DFT results

compound, space group, functional, remark, result, measured
LiO, P42/mnm, AM05, -, computed smallest direct gap 3.352 eV, "LiO (P63/mmc): optical gap 3.0 eV (powder, 295 K, UV/Vis diffuse reflectance)"
BaSrCuAs2, Cmc21, PET-OMat-S (machine-learned potential), doubtful: it relaxed to a cell whose proportions differ from the given one's by over 8%, formation energy -0.8 eV/atom, -